Within rMGGAC, Ga3AlN2Sb2 (P3m1) is found to have a density of states within about 0.2 eV of the Fermi energy of 0.200 states/eV per atom.

Within HSE12s, Sr₂RuAlO₆ (Fm3̄m, #225) (remark: not the ground state) is found to have a calculated electronic band gap of 2.37 eV.

Within GGA-PBEsol, Ga₂ZnGeO₆ (R3, #146) is found to have a lowest zone-center optical phonon frequency (negative if imaginary) of 120.3 cm^-1, an average ε_∞ of 4.490, an orientationally averaged refractive index in the long-wavelength limit of 2.119 and a double refraction (n_e − n_o) of -0.031.

Within PET-MAD-S 1.6 (machine-learned potential), TaNbAs₂P₂ (P1̄, #2) is found to have a formation energy of -0.65 eV/atom.

TiSn₂Se₆ (C2/m, #12) (in the HfSn₂Se₆ lattice) was studied in rVV10 (remark: without LO-TO splitting), where its highest optical phonon frequency at Γ equals 235 cm^-1.

Rb₂PdF₂Br₂ (Pmm2, #25) was studied in r²SCAN, where its static relative permittivity equals 5.4.

Within EV93, W3SSe5 (P3m1) is found to have a density of states within about 0.2 eV of the Fermi energy of 0.404 states/eV per atom.

RhPt₂Ga₂ (P3̄m1, #164) was studied in RPA@r2SCAN, where its formation energy equals -0.56 eV/atom.

Ca₂Pt₃Zn (R3̄m, #166) was studied in HSE12s, where its calculated electronic band gap equals 0.00 eV.

Within HSE, trigonal cesium bismuth bromide (+3% biaxial strain in (0001), no Poisson relaxation) is found to have a ⟨d_NN⟩ of 3.085 Å, a shortest Br–neighbor distance in the first coordination shell of 2.731 Å and a largest Br–ligand distance in the first coordination shell of 3.031 Å.

Within DD-r2SCANH, Pb₄ZnS₃Se₂ (I4mm, #107) is found to have a calculated E_g (direct) of 1.578 eV.

Within GGA-PBEsol, Ba₄O₃F₂ (C2/m, #12) (remark: doubtful: two programs disagree under PBEsol) is found to have an effective mass of electrons of 0.71 mₑ.

Within MACE-MPA-0 (machine-learned potential), Zr₂PdPt₃Al₂ (P3m1, #156) is found to have a formation energy of -1.08 eV/atom.

Y₃TiO (Pm3̄m, #221) was studied in GGA-PBEsol, where its volume per atom equals 21.0 A^3/atom.

Within GGA-PBEsol, Zr₂Ni₂Ga (Cmmm, #65) is found to have a density of states within about 0.2 eV of the Fermi energy of 0.788 states/eV per atom, a G_VRH of 52.33 GPa, an E_VRH of 138.5 GPa, a polarization-averaged intraband plasma energy of 4.559 eV, a mean ρ_0 × λ over crystal directions of 9.579 10⁻¹⁶ Ω m² and a Poisson's ratio (Voigt–Reuss–Hill average) of 0.323.

Within vdW-DF-C09, scheelite-type CaMoO4 (I41/a) (-0.5% biaxial strain in the (110) plane) is found to have a volume per atom of 12.6 A^3/atom. In experiments on unstrained CaMoO4 (I41/a), the volume is 12.98 Å³/atom (diffraction).

Within GW (G0W0@PBEsol), InAl₃PAs₃ (Pmm2, #25) (pressurized to 2 GPa) is found to have a calculated E_g (direct) of 1.840 eV.

Within HSE, In₃Al₄SbAs₆ (Cm, #8) is found to have a volume per atom of 25.9 A^3/atom.

Ta₂MoAu (Fm3̄m, #225) was studied in EAM (force field), where its compression modulus equals 194 GPa.

Within HSE, HfSeH₂ (R3m, #160) (-1.5% (0001) biaxial strain) is found to have a volume per atom of 11.6 A^3/atom.

HfZrPb₄ (P1̄, #2) was studied in GGA-PBEsol, where its calculated electronic band gap equals 0.00 eV.

VReP₂ (P3̄m1, #164) was studied in GGA-PBEsol, where its lowest zone-center optical phonon frequency (negative if imaginary) equals 176.2 cm^-1.

Within GGA-PBEsol, AlScIn₂N₄ (R3̄m, #166) is found to have a formation energy of -0.69 eV/atom.

Mg₂Rh (P3̄m1, #164) was studied in PET-OMat-S (machine-learned potential), where its elastic constant C44 equals 25.91 GPa, its Poisson's ratio (Voigt–Reuss–Hill average) equals 0.335, its longitudinal wave velocity of the polycrystalline aggregate equals 4.892 km/s, its polycrystalline shear wave velocity equals 2.438 km/s and its elastic Debye temperature θ_D equals 318.5 K.

Sr2AgMg (Amm2) was studied in PET-OMAD-S (machine-learned potential), where its volume per atom equals 33.9 A^3/atom.

LaTi₂CoPd (I4mm, #107) was studied in MACE-MPA-0 (machine-learned potential), where its G_VRH equals 22.06 GPa, its E_VRH equals 61.17 GPa, its elastic constant C11 equals 130.3 GPa, its elastic constant C12 equals 70.14 GPa, its elastic constant C13 equals 80.66 GPa and its elastic constant C33 equals 94.22 GPa.

Within vdW-DF-C09, Ba₂ZnO₂ClBr (I4mm, #107) is found to have a formation energy of -2.59 eV/atom.

Within r²SCAN, InSc₃N₂As₂ (P3m1, #156) is found to have a formation energy of -0.89 eV/atom.

Within r²SCAN, MgCd₆O₇ (Imm2, #44) is found to have a directionally averaged hole effective mass (harmonic mean) of 0.333 mₑ and a highest Gamma-point phonon wavenumber of the calculated cell of 545.3 cm^-1.

Within HSE, Cs2MoF5 (P4/mmm) (-0.75% biaxial strain in the (001) plane) (remark: not the ground state) is found to have a maximum site-projected spin moment of 1.960 μ_B, a strain-induced change in total energy of 0.293 meV/atom and a half-trace of the in-plane stress tensor (compression negative) of -0.278 GPa.

CaAu₂GeS₄ (I222, #23) was studied in evGW0@r2SCAN, where its calculated electronic band gap equals 2.45 eV.

Within MACE-MPA-0 (machine-learned potential), Pt₃Se₈ (R3̄, #148) is found to have a volume per atom of 21.4 A^3/atom.